## rhombohedral InGa2BAs4 in R3m, rhombohedral
DFT-HSE06 results
volume: 22 Å³/atom

## rhombohedral ordered Hg0.5Zn0.5S0.25Se0.75 in R3m, rhombohedral
DFT-PBEsol results
volume: 25 Å³/atom

## alpha-AlAsO4, +0.75% isotropic strain within the (0001) plane
DFT-PBEsol results
volume: 14 Å³/atom
expt.: unstrained AlAsO4 (P3121): volume 13.68 Å³/atom (diffraction)

## orthorhombic GaAl2PAs2 in Immm, orthorhombic
PET-OMat-S (machine-learned potential) results
volume: 18 Å³/atom

## tetragonal Sr4PbSe5 in I4/m, tetragonal
DFT (LDA) results
volume: 29 Å³/atom

## ZrIrBi in F-43m
WC results
volume: 22 Å³/atom

## TiCr2 in Fd-3m, +1.5% biaxial strain in the (001) plane
DFT-r2SCAN results
volume: 13 Å³/atom
expt.: unstrained TiCr2 (P63/mmc): volume 14.05 Å³/atom (diffraction)

## rhombohedral ordered AgIn0.5Ga0.5O2 in R-3m, rhombohedral, superlattice, 2/2 stacking
DFT-r2SCAN results
volume: 13 Å³/atom

## tetragonal In in I4/mmm, tetragonal
PET-OMAD-S (machine-learned potential) results
remark: doubtful
volume: 26 Å³/atom
expt.: volume 25.49 Å³/atom (diffraction)

## tetragonal ordered BaS0.5Te0.5 in P4/mmm, tetragonal
DFT (LDA) results
volume: 36 Å³/atom

## tetragonal InGa2Sb3 in I-4m2, tetragonal, under an applied pressure of 3 GPa
PET-MAD-S 1.6+D3(BJ) (machine-learned potential) results
volume: 29 Å³/atom

## tetragonal In2SnPb in I-4m2, tetragonal, -1% axial strain in the [010] direction
SOGGA results
volume: 27 Å³/atom

## monoclinic WAs2 in C2/m, monoclinic, +0.5% isotropic strain within the (001) plane
DFT-HSE06 results
volume: 17 Å³/atom

## tetragonal TiRuPtAl in P4mm, tetragonal
DFT-PBEsol results
volume: 14 Å³/atom

## orthorhombic Mg2InHf3Ir6 in Immm, orthorhombic
DFT-HSE06 results
volume: 16 Å³/atom

## Ir, -1.5% axial strain in the [111] direction
DFT (LDA) results
volume: 14 Å³/atom
expt.: unstrained Ir (Fm-3m): volume 14.15 Å³/atom (diffraction)

## tetragonal Co2NiAl3 in P4/mmm, tetragonal
PET-OMat-S (machine-learned potential) results
volume: 12 Å³/atom

## half-Heusler NbRuSb in F-43m, cubic
MACE-MPA-0 (machine-learned potential) results
volume: 20 Å³/atom

## rhombohedral ordered SnS1.5Se0.25Te0.25 in R3m, rhombohedral
PET-OMat-S (machine-learned potential) results
volume: 26 Å³/atom

## tetragonal CdS in P42/mnm, tetragonal
PET-MAD-S 1.6 (machine-learned potential) results
volume: 27 Å³/atom
expt.: CdS (F-43m): volume 24.81 Å³/atom (diffraction)

## hexagonal Ni2GaSb in P-6m2, hexagonal
DFT-r2SCAN results
volume: 16 Å³/atom

## trigonal GeSi10C in P3m1, trigonal
DFT-PBEsol results
volume: 19 Å³/atom

## tetragonal ZrZnBi in I4/mmm, tetragonal
DFT-PBEsol results
volume: 22 Å³/atom

## monoclinic Ca3Cd2As4 in C2/m, monoclinic
DFT-HSE06 results
volume: 24 Å³/atom

## tetragonal BaPdGe3 in I4mm, tetragonal, -1% axial strain in the [110] direction
DFT (LDA) results
volume: 21 Å³/atom

## Ga2AlPBi2 in I-4m2
PET-MAD-S 1.6 (machine-learned potential) results
volume: 28 Å³/atom

## Zn3SnTe4 in I-42m
PBEsol0 results
volume: 32 Å³/atom

## tetragonal InBSb2 in P-4m2, tetragonal, -1% axial strain in the [100] direction
vdW-DF-cx results
volume: 26 Å³/atom

## tetragonal Y3Au2In in P4/mmm, tetragonal, -2% isotropic strain within the (100) plane
MS-B86bl results
volume: 24 Å³/atom

## LiRhSe2 in P-3m1
PET-OMat-S (machine-learned potential) results
volume: 18 Å³/atom

## rhombohedral Na2ZnO2 in R-3m, rhombohedral
DFT-HSE06 results
volume: 15 Å³/atom

## hexagonal Fr3TeSe in P-6, hexagonal
r²SCAN+rVV10 results
volume: 49 Å³/atom